* monoclinic InGa7Al2As10 [No. 6]: PBE atomic volume 24.2 Å3/atom
* tetragonal BaSrHf2O6 [No. 121]: MACE-MPA-0+D3(BJ) (machine-learned potential) atomic volume 14.2 Å3/atom
* hexagonal MoRu [No. 187]: PBE atomic volume 14.7 Å3/atom
* monoclinic IrCoGeSi [No. 4]: PBEsol atomic volume 12.7 Å3/atom
* gallium monophosphide (GaP): PET-OMat-S (machine-learned potential) atomic volume 20.9 Å3/atom; vs measured: volume = 20.24 Å³/atom (diffraction)
* Nb2CN [R-3m]: PET-OMAD-S (machine-learned potential) atomic volume 10.8 Å3/atom
* monoclinic YSc4Ga2N7 [No. 8]: r²SCAN atomic volume 11.7 Å3/atom
* triclinic Cd4Zn2SSe5 [No. 1]: PBE atomic volume 27.0 Å3/atom
* tetragonal Sr2ZrTiO6 [No. 99]: MACE-MPA-0 (machine-learned potential) atomic volume 13.8 Å3/atom
* zinc blende SiGe: rSCAN atomic volume 21.4 Å3/atom
* C14 Laves phase Be2Cr: PBE (remark: doubtful) atomic volume 8.8 Å3/atom
* ScCu3In2O6 [C2/m]: r²SCAN+D3(BJ)-ATM atomic volume 13.3 Å3/atom
* monoclinic ScGaAl2O6 [No. 8]: PBEsol atomic volume 10.6 Å3/atom
* trigonal magnesium silicon nitride (MgSiN2) [No. 156]: PET-OMAD-S (machine-learned potential) atomic volume 10.9 Å3/atom
* tetragonal germanium disulphide (GeS2) [No. 137]: PBE+D3(BJ) atomic volume 21.9 Å3/atom; vs measured: GeS2 (I-42d): volume = 22.88 Å³/atom (diffraction)
* B1 strontium monotelluride: PET-OMAD-S (machine-learned potential) atomic volume 36.1 Å3/atom
* monoclinic ZrSn2S6 [No. 12]: r²SCAN+D3(BJ) atomic volume 23.1 Å3/atom
* CaCd2Sb2 [P-3m1]: PBEsol atomic volume 27.7 Å3/atom; vs measured: volume = 28.44 Å³/atom (diffraction)
* GaAl2 [C2/m]: PET-OMAD-S (machine-learned potential) atomic volume 16.5 Å3/atom
* hexagonal Ca3Hg3As2P [No. 189]: PET-OMAD-S (machine-learned potential) atomic volume 22.7 Å3/atom
* GeSi2C2Sn [P3m1]: PBEsol atomic volume 15.3 Å3/atom
* trigonal HfSSe [No. 156]: PBE+D3(BJ) atomic volume 22.9 Å3/atom
* Cs4Li2InGaCl12 [I4/mmm]: PET-OMat-S (machine-learned potential) atomic volume 29.6 Å3/atom
* GaAlAsP [I212121]: r²SCAN atomic volume 21.7 Å3/atom
* zinc blende beryllium selenide [No. 216]: PET-MAD-S 1.6+D3(BJ) (machine-learned potential) atomic volume 16.9 Å3/atom
* HfTiSi4 [Amm2]: PET-OMat-S (machine-learned potential) atomic volume 15.4 Å3/atom
* monoclinic Ga3AlPAs3 [No. 8]: PET-OMat-S (machine-learned potential) atomic volume 23.0 Å3/atom
* orthorhombic Fe4Pt2NiPdB4 [No. 38]: PBE atomic volume 10.4 Å3/atom
* orthorhombic CsTlP2S6 [No. 44]: PBEsol atomic volume 26.8 Å3/atom
* hexagonal YV6Sn6 [No. 191]: PBE atomic volume 18.7 Å3/atom
* monoclinic Al2Si2O7 [No. 15]: PBEsol atomic volume 10.6 Å3/atom
* LiAsSe2 [C2/m]: PET-OMAD-S (machine-learned potential) atomic volume 20.7 Å3/atom; vs measured: LiAsSe2 (Cc): volume = 21.74 Å³/atom (100 K, diffraction)